According to AM05, a Ga atom occupying a Cd lattice site (site 1 of 4) in Mg$_3$Cd$_4$Se$_2$Te$_5$ (space group No. 1) (1 in 8) has a calculated largest E$_g$ near the Fermi energy of 0.997 eV and a calculated E$_{gap}$ (HOMO-LUMO) of 0.000 eV. According to HSE06, Re substituting for Mo in β-MoSi2 (space group P6222) (1 in 9) has a calculated largest E$_g$ near the Fermi energy of 0.362 eV and a calculated E$_{gap}$ (HOMO-LUMO) of 0.000 eV. At the MS0 level, Sb substituting for Pb (4-fold site) in Pb2Cd2S3Te (space group Pm) (1 in 8) shows a calculated largest E$_g$ near the Fermi energy of 1.141 eV and a calculated E$_{gap}$ (HOMO-LUMO) of 0.000 eV. According to HSE06, a Te atom occupying a Cl lattice site in GdWO$_4$Cl (space group No. 12) (1 in 4) (remark: doubtful) has a calculated largest E$_g$ near the Fermi energy of 1.718 eV. At the HSE06 level, a Cd atom occupying a Co lattice site (site 1 of 2) in YCo$_3$O$_6$ (space group No. 12) (1 in 9) shows a calculated largest E$_g$ near the Fermi energy of 2.887 eV, a calculated E$_{gap}$ (HOMO-LUMO) of 0.521 eV, a total magnetization of the cell of 1 μ_B and a maximum site-projected spin moment of 0.191 μ_B. At the PBE0 level, a Sb atom occupying a Te lattice site in HgGa$_2$Se$_2$Te$_2$ (space group No. 5) (1 in 10) shows a calculated largest E$_g$ near the Fermi energy of 1.373 eV, a calculated E$_{gap}$ (HOMO-LUMO) of 1.373 eV, a total magnetization of the cell of 1 μ_B and a maximum site-projected spin moment of 0.332 μ_B. According to r²SCAN, a neutral Sn-site vacancy (site 2 of 4) in Sn$_4$Ge$_2$STe$_5$ (space group No. 156) (36-atom cell) has a calculated largest E$_g$ near the Fermi energy of 0.567 eV and a calculated E$_{gap}$ (HOMO-LUMO) of 0.000 eV. According to HSE06, a F atom occupying a Cl lattice site (next to 1 Au) in Cs$_2$CuAuCl$_6$ (space group No. 139) (1 in 18) has a calculated largest E$_g$ near the Fermi energy of 2.485 eV and a calculated E$_{gap}$ (HOMO-LUMO) of 1.571 eV. According to revM06, a neutral O-site vacancy (next to 1 La and 3 Y) in LaYCN$_2$O$_2$ (space group No. 156) (28-atom cell) has a calculated largest E$_g$ near the Fermi energy of 3.891 eV and a calculated E$_{gap}$ (HOMO-LUMO) of 2.301 eV. At the HSE06 level, a Li atom occupying a Zn lattice site (next to 4 S) in Mg$_2$Zn$_2$S$_3$Se (space group No. 160) (1 in 8) (remark: doubtful: the run may have ended in a false, metastable or unconverged electronic or spin state) shows a calculated largest E$_g$ near the Fermi energy of 3.223 eV, a total magnetization of the cell of 0.000 μ_B and a maximum site-projected spin moment of 0.078 μ_B. At the HSE06 level, a Cl atom occupying a Te lattice site (site 3 of 3) in GeBi$_4$STe$_6$ (space group No. 164) (1 in 18) shows a calculated largest E$_g$ near the Fermi energy of 0.743 eV and a calculated E$_{gap}$ (HOMO-LUMO) of 0.000 eV. At the DD-r2SCANH level, a Bi atom occupying an In lattice site in cubic spinel CdIn$_2$O$_4$ (1 in 8) shows a calculated largest E$_g$ near the Fermi energy of 2.268 eV and a calculated E$_{gap}$ (HOMO-LUMO) of 2.268 eV. According to HSE06, Al4As3Sb (space group Amm2) has a calculated largest E$_g$ near the Fermi energy of 1.563 eV and a calculated E$_{gap}$ (HOMO-LUMO) of 1.563 eV. According to r²SCAN, Sc substituting for Zr (site 2 of 2) in Lu4Zr3O12 (space group P-1) (1 in 6) has a calculated largest E$_g$ near the Fermi energy of 4.544 eV and a calculated E$_{gap}$ (HOMO-LUMO) of 0.000 eV. According to HSE06, a S atom occupying an O lattice site (site 6 of 8) in HfSnGe$_2$O$_8$ (space group No. 6) (1 in 32) has a calculated largest E$_g$ near the Fermi energy of 2.579 eV and a calculated E$_{gap}$ (HOMO-LUMO) of 2.579 eV. At the OFR2 level, Sn6SiO8 (space group F-43m) shows a calculated largest E$_g$ near the Fermi energy of 1.521 eV and a calculated E$_{gap}$ (HOMO-LUMO) of 1.521 eV. According to HSE06, neutral interstitial O in La$_3$SbO$_7$ (space group No. 63) (44-atom cell) has a calculated largest E$_g$ near the Fermi energy of 4.632 eV and a calculated E$_{gap}$ (HOMO-LUMO) of 4.632 eV. At the DD-r2SCANH level, stibnite (Sb$_2$S$_3$) shows a calculated largest E$_g$ near the Fermi energy of 1.921 eV and a calculated E$_{gap}$ (HOMO-LUMO) of 1.921 eV. When Sb2S3 (Pnma) is measured, the band gap is 1.72 eV (orthorhombic, 298 K, direct). According to HSE06, Li substituting for Pt in a sheet of PtTeSe4 (25% Li) has a calculated largest E$_g$ near the Fermi energy of 1.074 eV and a calculated E$_{gap}$ (HOMO-LUMO) of 0.000 eV. At the HSE06 level, a neutral Ca-site vacancy in Ca$_2$H$_3$Br (space group No. 164) (54-atom cell) (remark: doubtful: the cell, or its vacuum, may be too small for this result) shows a calculated largest E$_g$ near the Fermi energy of 3.732 eV and a calculated E$_{gap}$ (HOMO-LUMO) of 3.732 eV. According to r2SCAN0, Ba3W2O9 (space group R-3c) has a calculated largest E$_g$ near the Fermi energy of 6.066 eV and a calculated E$_{gap}$ (HOMO-LUMO) of 6.066 eV. According to rSCAN, Mg$_3$SnSe$_4$ (space group No. 121) has a calculated largest E$_g$ near the Fermi energy of 1.306 eV and a calculated E$_{gap}$ (HOMO-LUMO) of 1.306 eV. According to LC-ωPBE, FrK2CrO4 (space group I-42m) (remark: doubtful) has a calculated largest E$_g$ near the Fermi energy of 7.897 eV. According to HSE06, Ca substituting for Ba in Ba2SrHf2O7 (space group I4/mmm) (1 in 4) has a calculated largest E$_g$ near the Fermi energy of 5.230 eV and a calculated E$_{gap}$ (HOMO-LUMO) of 5.230 eV. At the HSE06 level, Pt substituting for Ni (site 2 of 2) in Ni3V2O8 (space group Cmce) (1 in 6) (remark: doubtful: the cell isn't fully relaxed) shows a calculated largest E$_g$ near the Fermi energy of 1.894 eV, a calculated E$_{gap}$ (HOMO-LUMO) of 1.894 eV, a total magnetization of the cell of 10 μ_B and a maximum site-projected spin moment of 1.736 μ_B. In experiments on undoped Ni3V2O8 (Kagome staircase, commensurate antiferromagnetic state, Cmce), the band gap is 2.35 eV (single crystal, 1.6 K, optical absorption). According to LC-ωPBE, YGaO$_3$ (space group No. 15) has a calculated largest E$_g$ near the Fermi energy of 10.59 eV and a calculated E$_{gap}$ (HOMO-LUMO) of 10.59 eV. According to GW (G0W0 from r2SCAN), a neutral Se-on-Ge antisite in Mg2GeSe4 (space group I-42m) (35-atom cell) has a calculated largest E$_g$ near the Fermi energy of 2.165 eV and a calculated E$_{gap}$ (HOMO-LUMO) of 2.165 eV. In the lab, undoped Mg2GeSe4 (orthorhombic, Pnma) shows a band gap of 2.02 eV (single crystal). At the r2SCAN0 level, Pd substituting for Ni in BaNiO3 (space group P63mc) (1 in 6) (remark: doubtful) shows a calculated largest E$_g$ near the Fermi energy of 4.438 eV and a calculated E$_{gap}$ (HOMO-LUMO) of 4.438 eV. At the DD-RSH-CAM level, a neutral F-site vacancy (next to 1 Cr and 1 Ni) in weberite Na$_2$NiCrF$_7$ (44-atom cell) (remark: not the ground state) shows a calculated largest E$_g$ near the Fermi energy of 5.709 eV, a calculated E$_{gap}$ (HOMO-LUMO) of 5.709 eV, a total magnetization of the cell of 19 μ_B and a maximum site-projected spin moment of 3.014 μ_B. At the HSE06 level, K$_4$RuN$_6$O$_{12}$ (space group No. 148) shows a calculated largest E$_g$ near the Fermi energy of 4.055 eV and a calculated E$_{gap}$ (HOMO-LUMO) of 4.055 eV. At the DD-r2SCANH level, Mg2Si (space group Fm-3m) shows a calculated largest E$_g$ near the Fermi energy of 0.700 eV and a calculated E$_{gap}$ (HOMO-LUMO) of 0.700 eV. As measured, it has a band gap of 0.77 eV (cubic). At the HSE06 level, delafossite CuGaO$_2$ shows a calculated largest E$_g$ near the Fermi energy of 2.417 eV and a calculated E$_{gap}$ (HOMO-LUMO) of 2.417 eV. As measured, CuGaO2 (R-3m) has a band gap of 2.55 eV (powder, optical absorption).